DFT results

Crystal	Symmetry	Case	Method	Remark	Result	experiment
trigonal SrAs₂O₆(112̄0) slab	P3̄1m	4.9-Å-thick slab	DFT-PBEsol	-	theoretical E_gap 3.20 eV	-
tetragonal Fe₆PtGe	P4/mmm	-	DFT (LDA)	-	theoretical E_gap 0.00 eV	-
rhombohedral LuIn₃Al₄O₁₂	R3	-	SevenNet-l3i5 (machine-learned potential)	-	transverse wave speed c_T in a polycrystalline solid 3.758 km/s; elastic-constant Debye temperature T_D 568.0 K	-
orthorhombic CdCoF₄(010) slab	Cmmm	6.9-Å-thick slab	DFT-PBEsol	-	magnetic moment 0.50 μB/atom	-
monoclinic ordered YGa₀.₅Al₀.₅N₂	Cm	-	DFT-PBEsol	-	separation of the closest pair of atoms 1.858 angstrom	-
monoclinic IrPtSi₂	P2₁/m	-	optB88-vdW	-	N(E) within ~0.2 eV of E_F 0.131 states/eV per atom	-
HfSeTe	P3m1	sheet, 1 layer	PBE+D3(BJ)	-	work function φ 4.77 eV	-
rutile VO2	P42/mnm	(001) surface, 4.2 Å film	AM05	-	work function φ 4.64 eV	VO2 (P21/c): work function = 4.81 eV
C15 TaV2	Fd-3m	neutral V vacancy, 24-atom cell	DFT-PBE	doubtful	N(E) within ~0.4 eV of E_F 1.091 states/eV per atom	-
monoclinic MoCrSi₂(001) slab	P2₁	14.1-Å-thick slab	PET-OMat-S (machine-learned potential)	-	surface formation energy 2.13 J/m^2	-
orthorhombic RhIrO₄	Cmmm	-	DFT (r2SCAN)	-	N(E) within ~0.4 eV of E_F 0.469 states/eV per atom	-
orthorhombic Ga₆P₅As	Pmm2	neutral arsenic-on-phosphorus antisite defect (As_P) (site 2 of 3), 24 atoms per supercell	DFT-PBE	-	average outward breathing displacement of the defect's nearest neighbours 0.064 angstrom; maximum change in position of a host atom 0.070 angstrom	-
ZrPt₃Se₈	-	two-dimensional (2D) nanosheet	DFT-PBE	doubtful: it includes the strain energy of another functional's geometry	E_f -0.48 eV atom⁻¹	-
CrB-type niobium monoboride(001) slab	-	4.8-Å-thick slab	DFT-PBE	-	average nearest-neighbor distance ⟨d_NN⟩ 2.066 angstrom; film thickness t from the outermost nuclear positions 3.044 angstrom; separation of the closest pair of atoms 1.786 angstrom	-
rhombohedral RbLuSe₂	R3̄m	antimony substitutional on selenium (Sb_Se), 1-in-14 replacement	PBE+D3(BJ)	-	total magnetic moment per cell 1 Bohr magnetons; maximum spin magnetic moment on a single atom 0.473 Bohr magnetons	-
Bi2SSeTe	R3m	sheet, 1 layer	DFT (LDA)	doubtful	conduction band minimum below the vacuum level 5.07 eV	-
trigonal ordered CdS₀.₅Se₀.₅	P3m1	neutral missing sulfur atom (v_S) (site 3 of 3), 36 atoms per supercell	DFT (r2SCAN)	-	average outward breathing displacement of the defect's nearest neighbours -0.372 angstrom; maximum change in position of a host atom 0.829 angstrom	-
Zr2Ag	I4/mmm	neutral Ag vacancy, 27-atom cell	DFT-PBE	-	average outward breathing displacement of the defect's nearest neighbours -0.008 angstrom; maximum change in position of a host atom 0.078 angstrom	-
monoclinic La₅LuO₉	Cm	nitrogen substitutional on oxygen (N_O) (site 2 of 9), N doping level: 5.56%	DFT (LDA)	-	total magnetic moment per cell 1 Bohr magnetons; maximum spin magnetic moment on a single atom 0.249 Bohr magnetons	-
hexagonal AuZn(101̄0) slab	P6₃/mmc	10.2-Å-thick slab	RPBE	doubtful: it includes the strain energy of another functional's geometry	surface formation energy 0.39 J/m^2	-
B6N3AsP2	P31m	-	DFT (LDA)	-	lattice parameter along the a axis 4.999 angstrom; c 4.873 angstrom; ρ_calc 3.838 g/cm³; average nearest-neighbor distance ⟨d_NN⟩ 1.686 angstrom; separation of the closest pair of atoms 1.573 angstrom	-
rhombohedral ordered In₀.₅Ga₀.₅AlO₃	R3	-	MACE-MPA-0 (machine-learned potential)	-	arithmetic mean of the Voigt and Reuss shear moduli 94.74 GPa; E_VRH 244.7 GPa; maximum zone-centre vibrational frequency of the computational cell 665.8 cm-1; formation energy referenced to the R32 phases of GaAlO₃ and InAlO₃ 4.377 meV atom⁻¹; Hill-averaged Poisson ratio 0.291; longitudinal wave velocity of the polycrystalline aggregate 7.628 km/s	-
tetragonal RuNiGe₂(110) slab	P4/mmm	6.4-Å-thick slab	DFT-PBE	-	surface formation energy 0.86 J/m^2	-
monoclinic Tl₃AsSe₂S	Cm	-	DFT-PBE	doubtful: it includes the strain energy of another functional's geometry	formation energy referenced to the R3m phases of Tl₃AsSe₃ and Tl₃AsS₃ 1.158 meV atom⁻¹	-
trigonal NiZnSn₂	P3̄m1	-	DFT-PBEsol	-	V/N 18.7 Å3/atom	-
tetragonal CoCu₂	I4/mmm	-	MEAM (force field)	-	C44 79.17 GPa	-
monoclinic ordered Mg₀.₂₅Cd₀.₅Hg₀.₂₅Se(010) slab	Cm	6.4-Å-thick slab	HSE06@PBE	-	E_vac − E_VBM 6.20 eV	-
NiFe	-	(110)-oriented film, roughly 9 Å in thickness, a {100} face of the cubic parent, outermost iron substituted with ruthenium	DFT-PBEsol	-	DOS spin polarization near E_F -0.34 %; maximum spin magnetic moment on a single atom 2.605 Bohr magnetons	-
trigonal In₃Al₃Sb₂PAs₃	P31m	-	DFT-PBEsol	-	orientationally averaged effective hole mass (harmonic average) 0.128 m0; arithmetic mean of the Voigt and Reuss shear moduli 29.05 GPa; E_VRH 74.95 GPa; maximum zone-centre vibrational frequency of the computational cell 395.5 cm-1; formation energy referenced to the P3m1 phases of InAlPAs and InAlSbAs -9.612 meV atom⁻¹; Hill-averaged Poisson ratio 0.290	-
BaCu2O2	I41/amd	-	DFT (r2SCAN)	-	V/N 16.5 Å3/atom	volume = 16.48 Å³/atom (diffraction)
trigonal ordered WS₀.₅Se₀.₅Te	P3m1	neutral missing tungsten atom (v_W) (next to 3 S and 3 Te), 24-site supercell, all Δμ = 0 relative to the elemental phases	optB88-vdW	-	ΔE_f 2.84 eV	-
chalcopyrite copper indium sulfide	-	mercury substitutional on indium (Hg_In), 1-in-8 replacement	DFT-PBE	-	theoretical E_LUMO − E_HOMO 0.000 eV	-